First-principles data

Compound  Symmetry  Theory  Volume [Å³ per atom]  measured
Ta5Sb4  I4/m, no. 87  r²SCAN+rVV10  21  volume = 20.62 Å³/atom (293 K, diffraction)
Y2FeC2  C2/m, no. 12  r2SCAN  16  -
LaB2C2  P4/mbm  r2SCAN  12  volume = 11.55 Å³/atom (diffraction)
Ba2HfTiO6  Fm-3m, no. 225  HSE06  14  -
MgHg12  Im-3  r2SCAN  25  -
Nd3AlO6  Cmc21, no. 36  r2SCAN  15  -
Dy3Pd2Ga9  Immm, no. 71  r2SCAN  18  -
CuPN2  I-42d, no. 122  r2SCAN  10  -
Ag6MnTaSe8  F-43m  r2SCAN  30  -
Ni2HfSb  P63/mmc, no. 194  r2SCAN  16  -
LaRuSi3  I4mm, no. 107  r2SCAN  18  -
YAlCO  R-3m  r²SCAN+rVV10  13  -
ThNBr (thorium nitride bromide)  P4/nmm, no. 129  r2SCAN  22  -
Li3CaGa2  C2/m, no. 12  PBEsol  19  -
CsMgI3 (cesium magnesium iodide)  P63/mmc, no. 194  r²SCAN+rVV10  40  -
AuSi  Cmcm, no. 63  r2SCAN  19  -